Al2 As2 Ga2 In1 Sb3 [Cm] by SevenNet-l3i5 (machine-learned potential) => min. optical phonon freq. at Γ (imag. as negative) 40.24 cm^-1
Sr2HfH8 [C2/m] by DFT-HSE06 => computed VBM–CBM gap 0.0 eV
Mo3 Zr1 [Immm] by DFT-PBEsol => DOS near EF (about ±0.2 eV) 0.620 states/eV per atom, mean Fermi velocity ⟨vF⟩ 6.033 10⁵ m/s
NpPd2Si2 [I4/mmm], +1.2% biaxial strain in the (110) plane by DFT-HSE06 (remark: not the ground state) => atomic volume 18 Å^3/atom
Mg1 Zn1 Zr1 [P4/nmm] by BEEF-vdW => atomic volume 20 Å^3/atom
B4 C2 Co1 Ir3 La2 [P4₂/mcm] by MACE-MPA-0 (machine-learned potential) => atomic volume 13 Å^3/atom
VSe5 [Cmcm], spins alternating (001) planes by r2SCAN+D3(BJ) => largest local spin magnetic moment μ_spin 1.320 μB, total energy referenced to the ferromagnetically initialised calculation -2.91 meV per V atom
Ge1 Nb1 O4 [I-4] by DFT-r2SCAN (remark: doubtful: two programs disagree under PBEsol) => mean nearest-neighbour distance 1.831 Å, ⟨d⟩ from the Nb site to its 4 NNs 1.883 Å
LaV2Si2C [P4/mmm], +2.4% shear strain between [100] and [001] by DFT-r2SCAN => mean nearest-neighbour distance 2.325 Å, smallest first-neighbour distance of lanthanum 2.791 Å, largest La–ligand distance in the first coordination shell 3.495 Å
Al4 Co2 Ni1 Ru1 [P4/mmm] by DFT-r2SCAN => DOS near EF (about ±0.2 eV) 0.289 states/eV per atom, spin polarisation near the Fermi level 18.08 %, largest local spin magnetic moment μ_spin 0.616 μB
Ag1 O8 P3 [C2/m] by DFT-HSE06 => atomic volume 13 Å^3/atom
Ta2 W7 [P-3m1] by PET-OMat-S (machine-learned potential) => min. optical phonon freq. at Γ (imag. as negative) 104.8 cm^-1
orthorhombic chromium monoboride by PET-OMat-S (machine-learned potential) => atomic volume 8 Å^3/atom [measured: volume = 8.50 Å³/atom (diffraction)]
La2 Pd2 Tl1 [P4/mbm], P = 1.5 GPa by DFT-PBEsol (remark: doubtful) => DOS near EF (about ±0.2 eV) 0.548 states/eV per atom
In1 N2 S1 Ti4 [P-6m2], (11-20)-plane biaxial strain: -2.4% by PET-OMat-S (machine-learned potential) => atomic volume 13 Å^3/atom
N2 P1 U2 [I4/mmm] by DFT-r2SCAN => DOS near EF (about ±0.2 eV) 0.785 states/eV per atom, spin polarisation near the Fermi level 100 %, largest local spin magnetic moment μ_spin 1.604 μB [measured: N2 P1 U2 (P-3m1): ordered moment = 1.7 μB (for U, at 4 K, by neutron diffraction)]